Task: estimate the PET-OMat-S (machine-learned potential) result for InGaB4As6 (space group Cm) (-2% uniaxial strain along [001]).
Answer: mean atomic volume 17.2 Å³ per atom

Q: What does r2SCAN give for MgLa3Ru (space group Pm-3m) (+1% biaxial strain in the (001) plane)?
A: The mean atomic volume is 34.3 Å³ per atom.

Q: What does LDA give for CuMo (space group No. 51)?
A: The mean atomic volume is 13.0 Å³ per atom.

Q: What does PBEsol give for CoPtFeMn (space group No. 44)?
A: The mean atomic volume is 11.9 Å³ per atom.

Task: estimate the HSE06 result for In3Sc4N7 (space group No. 139) (I4/mmm atomic arrangement with 38% mixed pairs).
Answer: mean atomic volume 11.9 Å³ per atom

Q: What does r2SCAN give for GaAlTe2 (space group No. 129)?
A: The mean atomic volume is 25.1 Å³ per atom.

Task: estimate the PBEsol result for ScY5Sb6 (space group No. 12) (+0.75% biaxial strain parallel to (001)).
Answer: mean atomic volume 28.1 Å³ per atom

Q: What does r2SCAN give for Cu5Co3Ni6 (space group Cm)?
A: The mean atomic volume is 10.9 Å³ per atom.

Task: estimate the PBEsol result for La9Co2NiBi3 (space group P-3m1) (+1.2% uniaxial strain along [1-100]).
Answer: mean atomic volume 29.4 Å³ per atom

Q: What does rev-vdW-DF2 give for InGeTe3 (space group No. 162) (-0.5% biaxial strain parallel to (0001))?
A: The mean atomic volume is 31.7 Å³ per atom.

Task: estimate the MACE-MPA-0 (machine-learned potential) result for SnNb7 (space group No. 139) (+1.2% biaxial strain parallel to (110)).
Answer: mean atomic volume 18.7 Å³ per atom

Q: What does rVV10 give for GaInSSe (space group No. 160) (-1.6% biaxial strain parallel to (0001))?
A: The mean atomic volume is 25.8 Å³ per atom.

Q: What does r2SCAN+SOC give for SnBa4 (space group No. 87)?
A: The mean atomic volume is 54.9 Å³ per atom.

Q: What does PBEsol give for hexagonal La2O3 (space group P-3m1) (+1% uniaxial strain along [11-20])?
A: The mean atomic volume is 16.0 Å³ per atom.
Experiment gives unstrained La2O3 (Ia-3) a volume of 18.62 Å³/atom (diffraction).

Q: What does SevenNet-0 (machine-learned potential) give for Ni2AuIn2 (space group P3m1) (at 8 GPa)?
A: The mean atomic volume is 16.3 Å³ per atom.

Task: estimate the SevenNet-l3i5+D3(BJ) (machine-learned potential) result for Ge2S3H2 (space group No. 148) (+0.75% biaxial strain parallel to (0001)) (remark: doubtful: it relaxed to a cell whose proportions differ from the given one's by over 8%).
Answer: mean atomic volume 20.0 Å³ per atom

Task: estimate the MACE-MPA-0 (machine-learned potential) result for SnCo2Fe5 (space group No. 139) (remark: doubtful: it relaxed to a cell whose proportions differ from the given one's by over 8%).
Answer: mean atomic volume 12.7 Å³ per atom

Q: What does r2SCAN give for Pb6SSe4Te (space group No. 156) (+2.4% biaxial strain parallel to (0001))?
A: The mean atomic volume is 30.5 Å³ per atom.

Q: What does PET-OMat-S (machine-learned potential) give for Ca2Cd3Cu2 (space group C2/m) (+1.6% biaxial strain in the (001) plane)?
A: The mean atomic volume is 22.6 Å³ per atom.

Q: What does r2SCAN+D3(BJ) give for Cu4HfZrSe6 (space group Pm) (-0.8% uniaxial strain along [010])?
A: The mean atomic volume is 21.2 Å³ per atom.

Task: estimate the r2SCAN+D3(BJ) result for Sb2Si3S9 (space group No. 176).
Answer: mean atomic volume 25.5 Å³ per atom

Q: What does r2SCAN+rVV10 give for InSbS2 (space group No. 160) (-0.75% biaxial strain parallel to (0001))?
A: The mean atomic volume is 25.4 Å³ per atom.

Q: What does WC give for potassium pentaselenide (K2Se5) (space group No. 12)?
A: The mean atomic volume is 28.4 Å³ per atom.

Q: What does PBEsol give for RuHf2Ge (space group No. 11)?
A: The mean atomic volume is 18.0 Å³ per atom.